First-principles data

When Pb$_3$Ti$_2$SnO$_9$ in Cm, monoclinic (-3% [001] uniaxial strain, lateral dimensions fixed) is calculated with PBE, the strain energy is 6.452 meV/atom and the stress along the uniaxial loading direction (positive for tension) is -4.567 GPa.
When PbGeSTe in Pmm2 (on the lattice of PbSnSTe) is calculated with PET-OMAD-S (machine-learned potential), the softest optical mode frequency at q = 0 (negative if unstable) is -168.6 cm-1.
We ran PBE on H$_2$ZrTeO$_6$ in R$\bar{3}$, rhombohedral and found that its effective mass of electrons is 1.11 m₀.
We ran LDA on O3-type NaCrS2 in R-3m (remark: doubtful: it includes the strain energy of another functional's geometry) and found that its formation energy per atom is -1.1 eV per atom.
We ran LDA on Pb$_4$SnSe$_5$ in I4/mmm, tetragonal ([100]–[001] shear strain: +2.25%) and found that its mean nearest-neighbor separation is 2.988 Å, its d$_{min}$(Sn–first shell) is 2.946 Å and its maximum first-shell Sn–neighbour separation r$_{max}$ is 3.008 Å.
When hafnium silicate (HfSiO$_4$) in P2$_1$/c, monoclinic is calculated with MACE-MPA-0 (machine-learned potential), the formation energy per atom is -3.1 eV per atom. Experiment gives HfSiO4 (hafnon (zircon structure), I41/amd) a formation enthalpy of -2050.6 kJ/mol (298 K, drop solution calorimetry).
We ran HSE06 on CdZnS2 in P3m1 (+1.2% biaxial strain in the (0001) plane) and found that its calculated lowest direct band-gap energy E$_{dir}$ is 2.442 eV.
When tetragonal perovskite lead titanate is calculated with PBEsol, the volume per atom is 13 Å³ per atom. In experiments on it, the volume is 12.62 Å³/atom (298 K, diffraction).
When GaAl6P7 in Cm is calculated with WC, the calculated lowest direct band-gap energy E$_{dir}$ is 1.778 eV.
When SmPd2Ga2 in I4/mmm, #139 (-2% biaxial strain in the (110) plane) is calculated with LDA, the volume per atom is 18 Å³ per atom. In the lab, unstrained SmPd2Ga2 (I4/mmm) shows a volume of 18.52 Å³/atom (298 K, diffraction).
We ran MACE-MPA-0 (machine-learned potential) on HfSi$_2$O$_6$ in C222, orthorhombic and found that its volume per atom is 17 Å³ per atom.
When a 2D sheet of MnPTe$_3$ (biaxial strain ε$_∥$ = -3%) is calculated with PBEsol, the average DOS within approximately ±0.2 eV of the Fermi level is 0.695 states/eV per atom, the spin polarisation near the Fermi level is -42.36 % and the maximum local spin moment is 1.751 μ_B.